Benchmark for CsPbPS4 (Pnma)

Volume
- calculated, r2SCAN+rVV10: 27.58 Å³/atom
- calculated, DFT-r2SCAN: 28.91 Å³/atom
- calculated, DFT-PBEsol: 27.56 Å³/atom
- measured: 28.09 Å³/atom (293 K, diffraction)